First-principles data

Ni2TiSi2 [I4/mmm]; optB86b-vdW; volume: 12.9 Å³/atom
Ag4SrBa3Se6 [Cm], -1% biaxial strain in the (100) plane; HSE; volume: 27.7 Å³/atom
CdO [I4/m], +2.4% uniaxial strain along [100]; r²SCAN; volume: 19.3 Å³/atom; vs experiment: unstrained CdO (Fm-3m): volume = 12.94 Å³/atom (diffraction)
hexagonal WC; TM; volume: 10.4 Å³/atom; vs experiment: volume = 10.38 Å³/atom (300 K, diffraction)